Computed values

formula & space group & system & functional & remark & result & experiment \\
\hline
ZrTiInC & P-6m2, no. 187 & - & rev-vdW-DF2 & - & density of electronic states g(E) within roughly 0.2 eV on either side of the Fermi level 0.305 states/eV per atom & - \\
BaWSb$_2$ & I4/mmm, no. 139 & at the lattice parameters of BaCrSb$_2$ & DFT-LDA & doubtful & density of electronic states g(E) within roughly 0.2 eV on either side of the Fermi level 0.431 states/eV per atom & - \\
ordered Na$_{0.5}$Li$_{0.5}$Pd$_3$ & C2/m, no. 12 & - & DFT (PBEsol) & - & density of electronic states g(E) within roughly 0.2 eV on either side of the Fermi level 1.161 states/eV per atom & - \\
LaAu & Cmcm, no. 63 & - & DFT (PBE) & - & density of electronic states g(E) within roughly 0.2 eV on either side of the Fermi level 0.726 states/eV per atom; Fermi velocity averaged over the Fermi surface 4.391 10⁵ m/s & - \\
Pd$_2$CoNiO$_4$ & P2/m, no. 10 & uniaxial strain ε = -1.5% along [001] & DFT-LDA & - & density of electronic states g(E) within roughly 0.2 eV on either side of the Fermi level 0.603 states/eV per atom; near-E$_F$ spin polarization 29.34 %; maximum local spin moment 0.390 Bohr magnetons & - \\
HFeO$_2$ & Pmn2$_1$, no. 31 & - & WC & - & density of electronic states g(E) within roughly 0.2 eV on either side of the Fermi level 0.461 states/eV per atom; near-E$_F$ spin polarization -99.50 %; maximum local spin moment 0.934 Bohr magnetons & HFeO2 (Pnma): ordered moment = 3.8 μB (powder, for Fe, quoted from Bocquet and Kennedy) \\
Ge$_2$SiC & P-4m2, no. 115 & - & GFN1-xTB (tight binding) & - & density of electronic states g(E) within roughly 0.2 eV on either side of the Fermi level 0.090 states/eV per atom & - \\
KHgCl$_3$ & Pm-3m, no. 221 & pressurized to 0.5 GPa & r2SCAN meta-GGA & - & density of electronic states g(E) within roughly 0.2 eV on either side of the Fermi level 0.036 states/eV per atom & - \\
BiGaAsSb & R3m & - & DFT (PBE) & - & density of electronic states g(E) within roughly 0.2 eV on either side of the Fermi level 0.575 states/eV per atom & - \\
β1-SiNi$_3$ & - & - & DFT (PBEsol) & doubtful & density of electronic states g(E) within roughly 0.2 eV on either side of the Fermi level 0.452 states/eV per atom & - \\
Ru$_6$Ge$_2$Si & P-6, no. 174 & - & DFT (PBE) & - & density of electronic states g(E) within roughly 0.2 eV on either side of the Fermi level 0.850 states/eV per atom & - \\
aluminum phosphide (AlP) & Fm-3m, no. 225 & at the lattice parameters of AlAs & DFT (PBE) & - & density of electronic states g(E) within roughly 0.2 eV on either side of the Fermi level 0.428 states/eV per atom; Fermi velocity averaged over the Fermi surface 6.129 10⁵ m/s & - \\
orthorhombic platinum silicide & - & - & r2SCAN meta-GGA & - & density of electronic states g(E) within roughly 0.2 eV on either side of the Fermi level 0.218 states/eV per atom & - \\
In$_3$Al$_2$N$_4$Sb & Cm, no. 8 & - & DFT (PBEsol) & - & density of electronic states g(E) within roughly 0.2 eV on either side of the Fermi level 0.146 states/eV per atom & - \\
TaNbAsBi & Imm2 & - & DFT (PBE) & - & density of electronic states g(E) within roughly 0.2 eV on either side of the Fermi level 0.296 states/eV per atom; Fermi velocity averaged over the Fermi surface 3.771 10⁵ m/s & - \\
Pd$_3$AuCu$_4$ & Pmm2, no. 25 & uniaxial strain ε = -3% along [001] & DFT (PBEsol) & doubtful: the k-mesh, or the interpolation on it, may be too coarse & density of electronic states g(E) within roughly 0.2 eV on either side of the Fermi level 0.413 states/eV per atom & - \\
WTi$_3$ & R-3m, no. 166 & - & WC & - & density of electronic states g(E) within roughly 0.2 eV on either side of the Fermi level 1.810 states/eV per atom; Fermi velocity averaged over the Fermi surface 2.786 10⁵ m/s & - \\
VTaGe$_2$ & Pmm2, no. 25 & - & DFT (PBE) & - & density of electronic states g(E) within roughly 0.2 eV on either side of the Fermi level 0.522 states/eV per atom; Fermi velocity averaged over the Fermi surface 4.415 10⁵ m/s & - \\
Cu$_2$NiSn & Pm, no. 6 & - & DFT (PBEsol) & - & density of electronic states g(E) within roughly 0.2 eV on either side of the Fermi level 0.445 states/eV per atom & - \\
ZrSnS$_2$Se$_2$ & Cm, no. 8 & under biaxial strain of -2.4% in the (100) plane & r2SCAN+D3(BJ) & - & density of electronic states g(E) within roughly 0.2 eV on either side of the Fermi level 0.066 states/eV per atom; strain energy 12.72 meV per atom; average in-plane stress (σ$_{xx}$ + σ$_{yy}$)/2 (tensile > 0) -3.498 GPa & - \\
LaO$_2$ & Fm-3m, no. 225 & pressurized to 4 GPa & PBEsol+U & - & density of electronic states g(E) within roughly 0.2 eV on either side of the Fermi level 1.696 states/eV per atom; Fermi velocity averaged over the Fermi surface 1.838 10⁵ m/s & - \\
A15 V$_3$Sb & - & - & rVV10 & - & density of electronic states g(E) within roughly 0.2 eV on either side of the Fermi level 0.684 states/eV per atom & - \\
FeNbSe4 & P-6m2 & +1.5% uniaxial strain along [11-20] & r2SCAN meta-GGA & - & density of electronic states g(E) within roughly 0.2 eV on either side of the Fermi level 0.605 states/eV per atom; near-E$_F$ spin polarization 7.41 %; maximum local spin moment 2.509 Bohr magnetons & - \\
NbWS$_4$ & - & two-dimensional crystal & DFT (PBE) & - & density of electronic states g(E) within roughly 0.2 eV on either side of the Fermi level 0.448 states/eV per atom & - \\
Ca$_2$RuNbO$_6$ & P4/mmm, no. 123 & pressurized to 1.5 GPa & DFT (PBE) & - & density of electronic states g(E) within roughly 0.2 eV on either side of the Fermi level 0.332 states/eV per atom; near-E$_F$ spin polarization -0.04 %; maximum local spin moment 0.283 Bohr magnetons & - \\
Ru$_7$Cu & P4/mmm, no. 123 & - & WC & - & density of electronic states g(E) within roughly 0.2 eV on either side of the Fermi level 1.723 states/eV per atom & - \\
FeCoNi$_2$ & Pmma, no. 51 & - & AM05 & - & density of electronic states g(E) within roughly 0.2 eV on either side of the Fermi level 0.730 states/eV per atom; near-E$_F$ spin polarization -54.90 %; maximum local spin moment 2.680 Bohr magnetons & - \\
antiperovskite Fe$_3$RhN & - & under biaxial strain of -0.5% in the (001) plane & DFT (PBEsol) & - & density of electronic states g(E) within roughly 0.2 eV on either side of the Fermi level 1.115 states/eV per atom; near-E$_F$ spin polarization -14.00 %; maximum local spin moment 2.374 Bohr magnetons; strain energy 0.774 meV per atom; average in-plane stress (σ$_{xx}$ + σ$_{yy}$)/2 (tensile > 0) -2.112 GPa & - \\
W$_2$MoN$_3$ & P-6m2, no. 187 & under biaxial strain of -2% in the (0001) plane & DFT (PBE) & - & density of electronic states g(E) within roughly 0.2 eV on either side of the Fermi level 0.499 states/eV per atom; strain energy 18.00 meV per atom; average in-plane stress (σ$_{xx}$ + σ$_{yy}$)/2 (tensile > 0) -14.14 GPa & - \\
AgGa & Pm-3m, no. 221 & - & LAK & - & density of electronic states g(E) within roughly 0.2 eV on either side of the Fermi level 0.360 states/eV per atom; Fermi velocity averaged over the Fermi surface 12.31 10⁵ m/s & - \\
Hg$_2$BiCl & R3m, no. 160 & - & r2SCAN+rVV10 & - & density of electronic states g(E) within roughly 0.2 eV on either side of the Fermi level 0.184 states/eV per atom & - \\
W$_3$Mo$_4$ & Fmmm, no. 69 & under biaxial strain of +1.6% in the (001) plane, other dimensions fixed & DFT (PBE) & - & density of electronic states g(E) within roughly 0.2 eV on either side of the Fermi level 0.578 states/eV per atom; strain energy 15.17 meV per atom; average in-plane stress (σ$_{xx}$ + σ$_{yy}$)/2 (tensile > 0) 9.466 GPa & - \\